{"formula": "NaGaOSe", "sg": "R3m, rhombohedral", "xc": "r2SCAN", "ΔHf [eV per atom]": -1.54}
{"formula": "KSbP2Se6", "sg": "P21", "xc": "r2SCAN+rVV10", "ΔHf [eV per atom]": -0.44}
{"formula": "HfPtSi", "sg": "F-43m, cubic", "xc": "r2SCAN", "ΔHf [eV per atom]": -1.11}
{"formula": "CsBiF4", "sg": "Pnma, orthorhombic", "xc": "rev-vdW-DF2", "ΔHf [eV per atom]": -2.67}
{"formula": "ZrS3", "sg": "P2_1/m, monoclinic", "experimental value": "formation enthalpy -619.8 kJ/mol (powder, assessed value from Chemical Thermodynamics of Zirconium)", "xc": "r2SCAN", "ΔHf [eV per atom]": -1.42}
{"formula": "Ca2C", "sg": "P4/mmm, tetragonal", "xc": "r2SCAN", "ΔHf [eV per atom]": -0.07}
{"formula": "MgRhAl2", "sg": "P4_2/mnm, tetragonal", "xc": "PBE", "ΔHf [eV per atom]": -0.55}
{"formula": "CuInZrO4", "sg": "R3m, rhombohedral", "xc": "r2SCAN", "ΔHf [eV per atom]": -2.05}
{"formula": "K3TlF4", "sg": "Pm-3m", "xc": "LDA", "ΔHf [eV per atom]": -2.62}
{"formula": "BaPd", "sg": "Cmcm", "xc": "r2SCAN", "ΔHf [eV per atom]": -0.58}
{"formula": "CuGaSnSe4", "sg": "I-4, tetragonal", "xc": "r2SCAN", "ΔHf [eV per atom]": -0.51}
{"formula": "Ti2CF2", "sg": "R-3m, rhombohedral", "xc": "r2SCAN+rVV10", "ΔHf [eV per atom]": -2.44}